Ba₃In₃Ge₂TaO₁₄ (space group P3, trigonal) | HSE06 | computed VBM–CBM gap 4.41 eV
MgHf₃N₄ (space group P6₃/mmc, hexagonal) | r2SCAN | computed VBM–CBM gap 0.00 eV
Cd₂GeTe₄ (space group I4̄, tetragonal) | r²SCANh | computed VBM–CBM gap 1.42 eV
Na₃NiHfV₃O₁₂ (space group Ia3̄, cubic) | r2SCAN | computed VBM–CBM gap 2.40 eV
HoPdSb (space group P6₃mc, hexagonal) | HSE06 (remark: 4f levels left out) | computed VBM–CBM gap 0.00 eV
orthorhombic NbO(PO₄) (space group Pnma, orthorhombic) | HSE06 | computed VBM–CBM gap 4.12 eV
Ta₂WSiTe₆ (space group Pnma, orthorhombic) | r²SCAN+rVV10 | computed VBM–CBM gap 0.56 eV
ordered Mg₀.₅Zn₀.₅O (space group I4₁/amd, tetragonal) | HSE06 | computed VBM–CBM gap 3.77 eV [experimental value: Mg0.5Zn0.5O (alloy, P63mc): band gap 4.5 eV (film)]
MoSe₂ (space group R3m, rhombohedral) | HSE06+D3 | computed VBM–CBM gap 1.14 eV [experimental value: MoSe2 (R3m): optical gap 1.54 eV (nanostructure, 1 layer, photoluminescence)]
Tl₃InZr₂O₁₀ (space group Pmn2₁, orthorhombic) | r2SCAN | computed VBM–CBM gap 1.08 eV
MgSb₂O₆ (space group P321, trigonal) | HSE06 | computed VBM–CBM gap 4.05 eV [experimental value: MgSb2O6 (P42/mnm): optical gap 4.05 eV (the middle of three measurements from 3.86 to 4.3 eV, at an unstated temperature)]
BaCuTeF (space group P4/nmm, tetragonal) | QSGW | computed VBM–CBM gap 2.58 eV [experimental value: band gap 2.3 eV (P4/nmm, 298 K, bulk)]